Computed values

1. Sn2S2SeTe [P3m1, #156]: LDA (remark: without LO-TO splitting) ω_max(Γ) 313 cm^-1
2. Ga3P2As [Imm2, #44]: r²SCAN (remark: without LO-TO splitting) ω_max(Γ) 377 cm^-1
3. La2SnSe4 [C2/m]: r²SCAN (remark: without LO-TO splitting) ω_max(Γ) 171 cm^-1
4. InAlCu2Se4 [I-4, #82]: r²SCAN (remark: without LO-TO splitting) ω_max(Γ) 343 cm^-1
5. BiInO2 [P63/mmc, #194], -3.6% biaxial strain in the (11-20) plane: GGA-PBEsol (remark: without LO-TO splitting) ω_max(Γ) 558 cm^-1
6. PtPdEu2Ge6 [Amm2, #38]: GGA-PBEsol (remark: without LO-TO splitting) ω_max(Γ) 256 cm^-1
7. AlY2ScN4 [R-3m, #166]: GGA-PBEsol (remark: without LO-TO splitting) ω_max(Γ) 639 cm^-1
8. trirutile Ta2ZnO6, +1.5% uniaxial strain along [001]: r²SCAN (remark: without LO-TO splitting) ω_max(Γ) 890 cm^-1
9. GeSb2S2Te2 [R3m, #160]: r2SCAN+rVV10 (remark: without LO-TO splitting) ω_max(Γ) 249 cm^-1
10. Cd3MgBa2Ge4 [C222, #21]: GGA-PBEsol (remark: without LO-TO splitting) ω_max(Γ) 238 cm^-1
11. SnSi4C [Imm2, #44], at 4 GPa: LDA (remark: without LO-TO splitting) ω_max(Γ) 586 cm^-1
12. 2H-SiC [P63mc, #186], +0.5% uniaxial strain along [11-20]: r²SCAN (remark: without LO-TO splitting) ω_max(Γ) 846 cm^-1; vs measured: unstrained SiC (3-layer polytype, F-43m): highest zone-centre phonon = 795 cm⁻¹ (Raman)
13. NbGaO4 [C2/m, #12], +1.5% biaxial strain in the (001) plane, other dimensions held: GGA-PBEsol (remark: without LO-TO splitting) ω_max(Γ) 882 cm^-1
14. Ba2BiNbO6 [C2/m]: GGA-PBEsol (remark: without LO-TO splitting) ω_max(Γ) 738 cm^-1
15. PbAgCl3 [Pm, #6]: GGA-PBEsol (remark: without LO-TO splitting) ω_max(Γ) 232 cm^-1
16. chalcopyrite ZnGeAs2 [I-42d, #122], +3.6% biaxial strain in the (110) plane, other dimensions held: GGA-PBEsol (remark: without LO-TO splitting) ω_max(Γ) 250 cm^-1; vs measured: unstrained ZnGeAs2 (I-42d): highest zone-centre phonon = 276 cm⁻¹ (room-temperature micro-Raman)
17. Cu4Ti3 [I4/mmm, #139], -1% uniaxial strain along [001]: r²SCAN (remark: without LO-TO splitting) ω_max(Γ) 324 cm^-1
18. HgZn4Te5 [R3m], at 0.5 GPa: PET-OMat-S (machine-learned potential) (remark: without LO-TO splitting) ω_max(Γ) 187 cm^-1
19. Al2Sc2InYN6 [Cm, #8]: r²SCAN (remark: without LO-TO splitting) ω_max(Γ) 689 cm^-1
20. Ga4PAs2Sb [I-4, #82], -3% uniaxial strain along [110], other dimensions held: SevenNet-0 (machine-learned potential) (remark: without LO-TO splitting) ω_max(Γ) 318 cm^-1
21. In2Al4P3As3 [P3m1]: GFN1-xTB (tight binding) (remark: without LO-TO splitting) ω_max(Γ) 424 cm^-1
22. ScGe [Cmcm, #63], +3% shear strain between [001] and [100]: r²SCAN (remark: without LO-TO splitting) ω_max(Γ) 278 cm^-1
23. Y2AsPSe8 [C2, #5]: rVV10 (remark: without LO-TO splitting) ω_max(Γ) 402 cm^-1
24. RhAg2RbF6 [R-3, #148], +1.6% biaxial strain in the (11-20) plane: r²SCAN (remark: without LO-TO splitting) ω_max(Γ) 513 cm^-1
25. Zn4HgSTe4 [R3m]: MACE-MPA-0 (machine-learned potential) (remark: without LO-TO splitting) ω_max(Γ) 277 cm^-1
26. stannite SnCdCu2S4 [I-42m, #121]: PBEsol+D3(BJ) (remark: without LO-TO splitting) ω_max(Γ) 360 cm^-1
27. MgLuNO [P4/mmm, #123]: GGA-PBEsol (remark: without LO-TO splitting) ω_max(Γ) 519 cm^-1
28. NaTlCdSe2 [C2/m]: r²SCAN (remark: without LO-TO splitting) ω_max(Γ) 195 cm^-1
29. CaTlCsBrI3 [Imm2, #44]: r²SCAN (remark: without LO-TO splitting) ω_max(Γ) 228 cm^-1
30. Al3RhIr2 [Cmmm, #65], -2% biaxial strain in the (001) plane: HSE06 (remark: without LO-TO splitting) ω_max(Γ) 381 cm^-1
31. A15 W, -0.75% biaxial strain in the (001) plane: spline MEAM (force field) (remark: without LO-TO splitting) ω_max(Γ) 258 cm^-1
32. ScYSe2 [R-3m, #166]: GGA-PBEsol (remark: without LO-TO splitting) ω_max(Γ) 231 cm^-1